First-principles data

We ran rSCAN on trigonal RhCo (P3m1) (biaxially strained by +2.4% in the (0001) plane, cell otherwise fixed) and found that its net magnetic moment is 1.33 μB per atom. We ran r²SCAN on NiNbO2F2 (C2/c) and found that its net magnetic moment is 0.17 μB per atom. When cubic La2MnNiO6 (Fm-3m) is calculated with PBE, the net magnetic moment is 0.50 μB per atom. Measurements on La2MnNiO6 (P21/c) find a saturation moment per atom of 0.439 μB (polycrystal, 5 K, magnetization up to 5 T). We ran rSCAN on tetragonal IrCoAl2 (P4/mmm) (uniaxial strain ∥ [110]: +2%) and found that its net magnetic moment is 0.09 μB per atom. We ran LDA on monoclinic RuCo (Pm) (biaxially strained by +1.5% in the (001) plane, cell otherwise fixed) and found that its net magnetic moment is 0.38 μB per atom. We ran PBEsol on tetragonal TiPt2Pd (P4mm) (remark: doubtful) and found that its net magnetic moment is 0.00 μB per atom. When tetragonal LaMnAg2 (P4/mmm) is calculated with LDA, the net magnetic moment is 1.02 μB per atom. We ran PBE on cubic Ni2VSb (Fm-3m) (same cell size and shape as Ni2MnSb) and found that its net magnetic moment is 0.41 μB per atom. When trigonal Na3B2V3O12 (P31m) is calculated with r²SCAN, the net magnetic moment is 0.00 μB per atom. When trigonal Hf3NbFe8 (P3m1) is calculated with WC, the net magnetic moment is 0.93 μB per atom. When tetragonal Mn3Co3GaGe (P4mm) is calculated with PBEsol, the net magnetic moment is 1.18 μB per atom. We ran RPBE on trigonal SrMn2SbBi (P3m1) and found that its net magnetic moment is 0.00 μB per atom.